Simulation summary

| Crystal | Symmetry | Case | measured | Theory | Computed energy band gap [eV] |
|---|---|---|---|---|---|
| tetragonal MoWO6 | P4mm, tetragonal | - | - | DFT-r2SCAN | 0.34 |
| monoclinic TiSiO4 | P21/c, monoclinic | - | - | TASK | 2.34 |
| orthorhombic TiCoSi | Pnma, orthorhombic | - | - | DFT (LDA) | 0.00 |
| orthorhombic FeCo2Mn | Pmmm, orthorhombic | constrained to the FeCo2Pt lattice | - | DFT-PBEsol | 0.00 |
| trigonal Ga2AlN3 | P3m1, trigonal | ordering with P3m1 symmetry, 33% of pairs unlike | Ga2AlN3 (alloy, P63mc): band gap 4.09 eV (film, photoluminescence peak) | HSE03 | 3.73 |
| orthorhombic BaSrTiPbO6 | Pmm2, orthorhombic | biaxially strained by +0.8% in the (001) plane | - | HSEsol | 2.55 |
| hexagonal YScO3 | P63/mmc, hexagonal | - | YScO3 (phase not stated): band gap 5.8 eV (film, co-sputtered on Ge) | DFT-HSE06 | 4.89 |
| hexagonal SnGe3 | P63mc, hexagonal | uniaxial strain ε = +3% along [0001] | - | DFT-r2SCAN | 0.00 |